At the hybrid DFT (HSE06) level, an oxygen-on-sulfur substitution in beta-HgS (space group F-43m) (O doping level: 6.25%) shows a theoretical largest Eg near the Fermi energy of 0.224 eV and a theoretical ε(lowest unoccupied) − ε(highest occupied) of 0.224 eV. In the lab, HgS (F-43m) shows an optical gap of 0.54 eV (film, absorption edge from transmission and reflection).